DFT results

DFT (r2SCAN) run on Rb3Pt2Au5 (space group Cmmm) finished: magnetic moment = 0.00 μB per atom
r²SCAN+U run on NaFeCl4 (space group P212121) finished: maximum altermagnetic spin splitting = 0.08 eV, avg. altermagnetic splitting ΔE_avg = 0.008 eV, E(lowest non-altermagnetic order) − E(lowest altermagnetic order) = 0.9 meV per magnetic atom
r²SCAN+rVV10 run on PbCeBr6 (space group P-31c) finished: magnetic moment = 0.00 μB per atom
HSEsol run on LiCuZnTe2 (space group P-4m2) finished: calculated E_g^dir = 1.74 eV, density = 5.67 g cm⁻³
DFT (r2SCAN) run on ScNiGe (space group P63/mmc) finished: density = 6.32 g cm⁻³, decomposition energy (negative if stable) = 67 meV atom⁻¹, cohesive energy = 4.97 eV atom⁻¹, density of states at the Fermi level = 0.44 per eV per atom
DFT (r2SCAN) run on V2O5 (space group I41) finished: calculated E_g^dir = 3.37 eV [experiment: V2O5 (Pmmn): smallest direct gap 2.3 eV (powder, diffuse reflectance)]
PBEsol+DMFT at 600 K with U = 6.6 eV run on manganese aluminate spinel (space group Fd-3m), u: 6.6, double counting: following, kelvin: 600 finished: magnetic-ion contribution to the states at the poorer edge of the DMFT gap (0 if there is no gap or a wide band sets it) = 0.0 %
r²SCAN+D4 run on 2H-tungsten sulfoselenide finished: formation energy from the elements = -0.76 eV atom⁻¹
DFT (r2SCAN) run on Co3Ni (space group I4/mmm) finished: mean atomic volume = 10.7 Å^3/atom
PBEsol+DMFT at 600 K with a fixed double counting, paramagnetic run on TiVAs2 (space group P-3m1), double counting: fixed, kelvin: 600 finished: gap in the paramagnetic DMFT spectral function = 0.0 eV, DMFT mass renormalization = 2.7, DMFT Sommerfeld coefficient C_el/T per formula unit = 23.5 mJ/(mol K²), max. long-lived local moment m_z (DMFT, PM phase) = 1.6 μB, largest instantaneous local magnetic moment along one axis from DMFT = 2.35 μB
DFT (r2SCAN) run on Ti2Rh7Al4 (space group R-3m) finished: magnetic moment = 0.00 μB per atom
DFT (r2SCAN) run on RbPdCrF6 (space group F-43m) finished: mean atomic volume = 15.2 Å^3/atom